Computed values

MgCd2Se3 (P3m1, trigonal), [1-100] axis strained uniaxially by +4.5% by DFT-PBEsol -> cell volume per atom 28 Å³/atom
PtS2 (P-3m1, trigonal), [1-100] axis strained uniaxially by +1% by GFN1-xTB (tight binding) -> cell volume per atom 17 Å³/atom [observed: unstrained PtS2 (P-3m1): volume = 18.26 Å³/atom (diffraction)]